DFT results

At the r²SCAN+rVV10 level, monoclinic Ca2HfO6Pb (space group P2_1/c) shows a theoretical band gap of 3.00 eV. At the r2SCAN level, CsLi3Zn2Se4 (space group P-3m1) shows a net magnetic moment μ of 0.00 μ_B/atom. At the r²SCAN+rVV10 level, tetragonal CuF2O2Sr2 (space group I4/mmm) shows a density ρ of 5.18 g/cm^3, an energy above the convex hull of competing phases of 18 meV per atom and an E_coh per atom of 5.17 eV/atom. According to r2SCAN, MgTi2O2(PO4)2 (space group P21/c) has a formation enthalpy of -2.93 eV/atom. At the r2SCAN level, monoclinic LiSn (space group P2/m) shows a density ρ of 5.07 g/cm^3, an energy above the convex hull of competing phases of -20 meV per atom, an E_coh per atom of 2.75 eV/atom and a N(EF) of 0.26 per eV per atom. At the r²SCAN+rVV10 level, CsP2N3F2 (space group P31m) shows a theoretical lowest direct bandgap of 5.57 eV. At the r²SCAN+U level, tetragonal BrCa2FeO3 (space group P4/nmm) shows an average volume per atom of 15.8 Å3/atom. At the r²SCAN+rVV10 level, TlC4F (space group P1) shows a density ρ of 5.53 g/cm^3, an E_coh per atom of 6.25 eV/atom and a N(EF) of 0.004 per eV per atom. According to r2SCAN, CuUO4 (space group P21/c) has a max. atomic moment of 0.64 μB, a magnetisation μ0M of 0.00 T and a FM stabilisation energy against the most favourable competing order of -4 meV per magnetic atom. According to r2SCAN, LuPtAl (space group Pnma) has an electronic DOS at the Fermi energy normalised by its fuller-side mean of 0.86 and an avg. density of states g(E) (fuller side) of 0.45 per eV per atom. At the HSE06 level, CsSrTeCl (space group P4/mmm) shows a theoretical band gap of 2.73 eV. According to PBE0, pyrochlore Lu2O7V2 (space group Fd-3m) has a net magnetic moment μ of 0.18 μ_B/atom. In experiments on it, the saturation moment per atom is 0.169 μB (pyrochlore, 4.2 K). According to r2SCAN, hexagonal Be3ZnZr2 (space group P6_3/mmc) has a max. atomic moment of 0.34 μB, a magnetisation μ0M of 0.00 T, a magnitude of the spin polarisation of the Fermi-level density of states of 0.0 % and a FM stabilisation energy against the most favourable competing order of -5 meV per magnetic atom. According to r²SCAN+U, fluorite O2U has a max. atomic moment of 1.70 μB, a magnetisation μ0M of 0.00 T and a FM stabilisation energy against the most favourable competing order of -8 meV per magnetic atom. Experiment gives it an ordered moment of 1.74 μB (fluorite, for U). At the r²SCAN+rVV10 level, CaAgAs (space group P-62m) shows a bulk modulus of 70 GPa. At the r2SCAN level, hexagonal AuBiSr (space group P6_3mc) shows an average volume per atom of 29.9 Å3/atom. As measured, AuBiSr (P63/mmc) has a volume of 28.80 Å³/atom (diffraction).